Cd$_{3}$Mg$_{2}$S$_{5}$ [I$\bar{4}$m2] | r2SCAN | computed minimum direct band gap: 2.342 eV
Zn$_{6}$S$_{4}$SeTe [P3m1] | LC-ωPBE | computed minimum direct band gap: 5.893 eV
Ag$_{2}$ZnSiSSe$_{3}$ [Cm], -2.4% biaxial strain parallel to (100) | PBEsol | computed minimum direct band gap: 0.658 eV
BaAl$_{2}$B$_{2}$O$_{7}$ [R32] | r2SCAN+D3(BJ)-ATM | computed minimum direct band gap: 3.095 eV; vs observed: optical gap 6.19 eV
RuAl$_{2}$ [Fddd], under uniaxial strain of +0.75% in the [010] direction | HSE06 | computed minimum direct band gap: 1.731 eV | energy relative to the unstrained structure: 0.750 meV per atom | stress along the uniaxial loading direction (positive for tension): 2.339 GPa
Cs$_{5}$AuO$_{2}$Se [P4/mmm] | evGW0@PBEsol | computed minimum direct band gap: 2.529 eV
Cs$_{3}$TeO$_{4}$F [P$\bar{4}$3m], +3% biaxial strain parallel to (111), zero out-of-plane strain | PBEsol | computed minimum direct band gap: 3.125 eV
AsSCl [P2$_{1}$/m] | HSE06+D3 | computed minimum direct band gap: 1.937 eV
TlTeH [P$\bar{1}$] | B3LYP (remark: doubtful: the step to a band edge, which was taken from another method's bands, may not hold here) | computed minimum direct band gap: 1.053 eV
Na$_{2}$TlInF$_{6}$ [R3], shear strain of +1.5% between the [0001] and [11$\bar{2}$0] directions | HSE06 | computed minimum direct band gap: 5.522 eV
NaCaCdAs [F$\bar{4}$3m] | HSEsol (remark: doubtful: the k-points may have missed a band edge, or a crossing of bands) | computed minimum direct band gap: 0.242 eV
half-Heusler TiPtGe, under uniaxial strain of +1.5% in the [110] direction | evGW@r2SCAN | computed minimum direct band gap: 2.342 eV
Al5P3As2 [Imm2] | M06-HF | computed minimum direct band gap: 6.141 eV
Y$_{3}$Sc$_{2}$GaN$_{6}$ [P4/mmm], cell parameters taken from Y$_{3}$Sc$_{2}$InN$_{6}$ | HSE12 | computed minimum direct band gap: 1.578 eV
SnGeO4 [Pmn21] | HSE06 | computed minimum direct band gap: 3.006 eV
KAuO2 [Cmcm], -1.5% biaxial strain in the (001) plane | HSE06 | computed minimum direct band gap: 3.707 eV
GaAl$_{2}$P$_{3}$ [Cmc2$_{1}$] | HSE06 | computed minimum direct band gap: 2.628 eV
hexagonal zinc telluride [P6$_{3}$mc], -1.2% biaxial strain parallel to (0001) | r2SCAN | computed minimum direct band gap: 1.847 eV; vs observed: ZnTe (P63mc): band gap 2.3 eV (nanostructure, micro-photoluminescence of single nanowires at room temperature)
HfSi3C4 [P-4m2], on the lattice of TiSi3C4 | GW (G₀W₀@PBE) | computed minimum direct band gap: 1.403 eV
In$_{2}$GaAlP$_{4}$ [P3m1], at 6 GPa | DD-r2SCANH | computed minimum direct band gap: 1.920 eV
ScGaAl$_{2}$N$_{4}$ [P3m1], under uniaxial strain of -1.5% in the [0001] direction | r2SCAN0 | computed minimum direct band gap: 5.424 eV
CdBiS$_{2}$I [C2/m] | TPSS | computed minimum direct band gap: 1.716 eV
Ga4Al3PAs6 [R3m], -1.5% uniaxial strain along [0001] | HSE06 | computed minimum direct band gap: 1.751 eV | energy relative to the unstrained structure: 2.278 meV per atom | stress along the uniaxial loading direction (positive for tension): -2.155 GPa
BeZn2SSe2 [Imm2] | r2SCAN | computed minimum direct band gap: 2.648 eV
zinc-blende aluminium phosphide [F$\bar{4}$3m], -0.5% biaxial strain parallel to (110) | HSE06 | computed minimum direct band gap: 4.289 eV; vs observed: unstrained AlP (F-43m): smallest direct gap 3.6 eV (298 K, at zone centre)
MgSO4 [Cmcm] | HSE06 | computed minimum direct band gap: 7.963 eV
LiSbF6 [Fm-3m] | r2SCAN | computed minimum direct band gap: 6.098 eV
Y2Sc2AlN5 [R-3m] | GW (G₀W₀@r2SCAN) | computed minimum direct band gap: 2.055 eV
Ba$_{4}$H$_{4}$At$_{3}$Br [I4mm] | HSE06 | computed minimum direct band gap: 3.768 eV
Te$_{4}$AsP$_{3}$Se$_{2}$ [Cm] | HSE06+D3(BJ) | computed minimum direct band gap: 0.742 eV
CdZnS$_{2}$ [P6$_{3}$mc] | HSE06 | computed minimum direct band gap: 2.314 eV
BaPbS$_{2}$ [Pm] | vdW-DF3-opt2 | computed minimum direct band gap: 1.303 eV